δ-AuSn (space group P6₃/mmc, No. 194), +1% biaxial strain in the (0001) plane; DFT-PBEsol; calculated VBM–CBM gap: 0.00 eV; vs expt.: unstrained AuSn (B8_1, P63/mmc): band gap 0 eV (a metal, no gap)
Al3 Ni1 Pt2 (space group Fmmm, No. 69); DFT-r2SCAN; formation enthalpy: -0.69 eV/atom
F3 N1 S1 (space group Pnma, No. 62); r2SCAN+D3(BJ); hole effective mass mh* harmonically averaged over directions: 2.906 m₀
Co1 In4 Pd1 (space group P4/mmm, No. 123); DFT-r2SCAN; calculated VBM–CBM gap: 0.00 eV
Ir1 Mn1 (space group P4/mmm, No. 123), +1% biaxial strain in the (001) plane; DFT (LDA); magnetization M: 0.00 μ_B/atom
K2H4CoS2O10 (space group P-1); DFT-PBEsol; largest local spin magnetic moment μ_spin: 2.609 μB
Ba1 Mg2 O7 Si2 (space group C2/c, No. 15), -1% uniaxial strain along [100]; DFT-r2SCAN; strain energy Es: 0.312 meV atom⁻¹; σ (uniaxial, tension positive): -0.770 GPa
Be1 Cd3 Se2 Te2 (space group Pmm2, No. 25); DFT-r2SCAN (remark: doubtful: two programs disagree under PBEsol); lattice parameter c: 12.49 Å
In4 Ni1 Pd2 (space group R-3m, No. 166); r2SCAN+rVV10; mean atomic volume: 19.9 Å3/atom
Al2 Nb1 O8 Ta1 (space group Pnc2, No. 30), at 12 GPa; DFT (LDA); calculated Eg (direct): 3.038 eV
Ag1 F6 Pt1 (space group R-3, No. 148); DFT (LDA); DOS near EF (about ±0.2 eV): 0.863 states/eV per atom
Co1 Sn1 Zr1 (space group P-62m, No. 189); DFT-r2SCAN; lattice constant a: 7.083 Å; lattice parameter c: 3.609 Å; density: 8.542 g/cm3; average distance from each atom to its closest neighbor: 2.682 Å; vs expt.: a = 7.133, c = 3.571 Å (diffraction)